Simulation summary

Crystal	Space group	Case	Theory	Remark	Result	expt.
rhombohedral Hf3S3Se2Te	R3	-	rVV10	-	lowest optical phonon at the zone centre (negative if imaginary) 53.70 cm⁻¹	-
rhombohedral Ti3N2	R-3m	in the Hf3N2 lattice	r²SCAN	-	lowest optical phonon at the zone centre (negative if imaginary) 115.1 cm⁻¹	-
monoclinic AcCsSeS	P2/m	-	r2SCAN+D3(BJ)-ATM	-	static dielectric constant 11.2	-
purple plague (AuAl2)	Fm-3m	-0.5% biaxial strain in the (111) plane	PBEsol	-	volume 18.0 Å³ per atom	unstrained AuAl2 (Fm-3m): volume = 18.00 Å³/atom (diffraction)
ZrS3	P21/m	-1% uniaxial strain along [100]	HSE06+D3	without LO-TO splitting	highest zone-center phonon frequency 559 cm⁻¹	unstrained ZrS3 (P21/m): highest zone-centre phonon = 530 cm⁻¹ (298 K, Ag mode, Raman)
HfSeTe	P3m1	+3.6% uniaxial strain along [11-20], other dimensions held	LDA	-	density of states within about 0.2 eV of the Fermi level 0.226 states/eV per atom	-
orthorhombic AlGa3SbAs3	Pmm2	-	r²SCAN	-	lowest optical phonon at the zone centre (negative if imaginary) 68.73 cm⁻¹; mean lattice thermal conductivity at 300 K 27.81 W/(m K); mean lattice thermal conductivity at 300 K with a single isotope of each element 28.38 W/(m K)	-
Pt6SnPb5	R32	-1.5% biaxial strain in the (0001) plane	r²SCAN	-	density of states within about 0.4 eV of the Fermi level 0.426 states/eV per atom; energy relative to the unstrained cell 6.476 meV/atom; mean in-plane stress, positive in tension -3.157 GPa	-
CaBaSe2	R-3m	-	PET-OMat-S+D3(BJ) (machine-learned potential)	-	formation energy -2.05 eV per atom	-
rhombohedral Pb4SSeTe2	R3m	-	HSE06	-	lowest optical phonon at the zone centre (negative if imaginary) 26.46 cm⁻¹	-
cubic V3HfC4	Pm-3m	-	PBEsol	-	density of states within about 0.4 eV of the Fermi level 0.524 states/eV per atom; shear modulus (Hill average) 208.1 GPa; Young's modulus (Hill average) 505.2 GPa; highest zone-centre vibration of the computed cell 813.2 cm⁻¹; energy of mixing from HfC and VC in the Fm-3m structure 151.2 meV/atom; Poisson's ratio (Hill average) 0.214	-
tetragonal IrTi5	P4/mmm	-	vdW-DF-cx	-	density of states within about 0.2 eV of the Fermi level 1.246 states/eV per atom	-